Within r2SCAN, the V_O (q = 0) defect (site 5 of 6) in monoclinic Mg5ZnO6 (Cm, No. 8) (36-atom cell, from the pure elements) is found to have a formation enthalpy of 6.26 eV. Within r2SCAN+D3(BJ)-ATM, monoclinic ordered MoS1.75Se0.25 (Cm, No. 8) (remark: doubtful: it includes the strain energy of another functional's geometry) is found to have a formation energy per atom of -1.02 eV/atom. Within PBEsol, the V_O (q = 0) defect (4-fold site) in hexagonal InScO3 (P6_3/mmc, No. 194) (30-atom cell, from the pure elements) is found to have a formation enthalpy of 4.69 eV. Al substituting for Si in orthorhombic MgSiN2 (Pna21) (25% Al) was studied in LDA (remark: doubtful), where its net spin magnetisation per cell equals 0.384 μ_B and its max. atomic spin moment ms equals 0.023 μ_B. The (100) surface plane of tetragonal Li2Sn5 (P4/mbm, No. 127) (5.1 Å film) was studied in r2SCAN, where its work function φ equals 3.79 eV. Within PBE, the V_N (q = 0) defect in hexagonal MoN (P6_3/mmc, No. 194) (32-atom cell) is found to have a DOS within ~0.4 eV of EF of 0.448 states/eV per atom. The (010) surface plane of orthorhombic TiMoCo (Ima2, No. 46) (11.7 Å film) was studied in RPBE (remark: doubtful: it includes the strain energy of another functional's geometry), where its surface formation energy equals 2.36 J m⁻². Heusler Ru2TiSn (Fm-3m, No. 225) was studied in PBEsol, where its V/N equals 15.1 Å³/atom. Within HSEsol, the (010) surface plane of orthorhombic TiGeO4 (Cmmm, No. 65) (9.8 Å film) is found to have a computed lowest direct bandgap of 2.257 eV. rock-salt SnTe (Fm-3m, No. 225) was studied in LAK, where its computed HOMO-LUMO gap equals 0.145 eV. When HfI4 (C2/c) is measured, the volume is 40.23 Å³/atom (diffraction). monoclinic HfI4 (P2/c, No. 13) was studied in PBE+D3(BJ), where its V/N equals 39.6 Å³/atom. trigonal Ti8Al2C3N3 (P3m1, No. 156) was studied in GFN1-xTB (tight binding) (remark: doubtful: the cell isn't fully relaxed), where its V/N equals 10.7 Å³/atom.